[DFT (r2SCAN)] Ba5AgZn4 (P4/mmm, no. 123): atomic volume = 33.9 Å3/atom
[r²SCAN+rVV10] Ru2PtAl3 (Cmmm): atomic volume = 13.4 Å3/atom
[DFT (PBEsol)] IrNiZn6 (Pmm2, no. 25): Debye temperature from elastic wave velocities = 319.5 K
[DFT (PBEsol)] ordered K0.5Na0.5NbO3 (Amm2, no. 38): Hill shear modulus = 59.38 GPa, modulus of elasticity (Hill average) = 157.0 GPa, isotropic Poisson ratio (VRH) = 0.322, longitudinal sound velocity vl (polycrystalline) = 7.064 km s⁻¹, polycrystalline transverse sound velocity = 3.617 km s⁻¹; vs observed: K0.5Na0.5NbO3 (alloy, Amm2): Young's modulus 102 GPa (298 K, poled ceramic, constant field); K0.5Na0.5NbO3 (alloy, Amm2): shear modulus 45.47 GPa (98% dense, resonant ultrasound spectroscopy)
[DFT (PBEsol)] YNi4InAl2 (R-3m, no. 166): atomic volume = 15.3 Å3/atom
[hybrid DFT (HSE06)] Sr2LuNbO6 (C2/m, no. 12): calculated smallest direct gap = 4.941 eV
[hybrid DFT (HSE06)] AgTlMnTe2 (F222), at 1.5 GPa: atomic volume = 28.3 Å3/atom
[DFT (PBEsol)] TlPbI2Br (Pmmm, no. 47), under an applied pressure of 1 GPa: calculated E_gap = 0.44 eV
[DFT (PBEsol)] BaNiGe2 (Cmcm, no. 63): Debye temperature from elastic wave velocities = 282.8 K
[RS-DDH] Ag2ZrCl6 (R-3, no. 148): calculated E_gap = 4.53 eV
[DFT (PBEsol)] In5SnSb2AsTe (P1, no. 1), (001) in-plane biaxial strain of +3%, no out-of-plane cell relaxation: calculated E_gap = 0.00 eV
[hybrid DFT (HSE06)] B2 NiAl (Pm-3m): atomic volume = 11.7 Å3/atom; vs observed: volume 11.96 Å³/atom (diffraction)